YCd3 (Cmcm, no. 63) / PBEsol / energy of formation -0.3 eV/atom
BaRuB (P4/nmm, no. 129) / r²SCAN / energy of formation -0.3 eV/atom
Cu16Zn8Sn7MoS32 (Cm, no. 8) / r2SCANh / energy of formation -0.6 eV/atom
ordered Hf0.125Ti0.875V2O7 (R-3, no. 148) / r²SCAN / energy of formation -2.8 eV/atom
AgIn3As2Se2 (P-4m2) / r2SCAN+rVV10 / energy of formation -0.4 eV/atom
Mg4VO5 (I4/m, no. 87) / HSE06 / energy of formation -2.7 eV/atom
Cu3GeSe4 (Pmn21, no. 31) / r²SCAN / energy of formation -0.3 eV/atom
Cu2ZnAl (Pmm2, no. 25) / r²SCAN / energy of formation -0.1 eV/atom
TiS2 (P-3m1, no. 164) / r²SCAN / energy of formation -1.5 eV/atom; vs experimental value: formation enthalpy = -426.9 kJ/mol (powder, combustion calorimetry)
Ba2MgUO6 (Fm-3m) / r²SCAN / energy of formation -3.3 eV/atom; vs experimental value: formation enthalpy = -3245.9 kJ/mol, or -3.3641 eV/atom (298.15 K)
Ga4S3 (Pnnm, no. 58) / r2SCAN+rVV10 / energy of formation -0.6 eV/atom
Cs2RbSbCl6 (Fm-3m, no. 225) / r2SCAN+rVV10 / energy of formation -1.8 eV/atom
full-Heusler Co2FeGe / r2SCAN+rVV10 / energy of formation -0.2 eV/atom; vs experimental value: formation enthalpy = -46.39 kJ/mol (powder, 298 K, high-temperature direct synthesis calorimetry)
W3P (I-42m, no. 121) / r²SCAN / energy of formation -0.1 eV/atom
CoPd7 (I4/mmm, no. 139) / r²SCAN / energy of formation 0.0 eV/atom
orthorhombic YF3 (Pnma) / r2SCAN0 / energy of formation -4.6 eV/atom; vs experimental value: formation enthalpy = -1718.4 kJ/mol (298 K)
ordered GaAs0.75P0.25 (P-43m, no. 215) / r²SCAN / energy of formation -0.5 eV/atom
Sm5In2Te2 (Cmce) / r2SCAN+rVV10 / energy of formation -1.1 eV/atom
Sb3AsS6 (Pmc21, no. 26) / r2SCAN+rVV10 / energy of formation -0.3 eV/atom
Cu2BeSnSe4 (I-4) / HSE06 / energy of formation -0.5 eV/atom
CuInGeSe4 (I-4) / r²SCAN / energy of formation -0.5 eV/atom
Al8Sn (I4/mmm) / r²SCAN / energy of formation 0.1 eV/atom
L12 TaIr3 (Pm-3m) / r²SCAN / energy of formation -0.8 eV/atom
BaIrIn2 (Cmcm, no. 63) / r²SCAN / energy of formation -0.5 eV/atom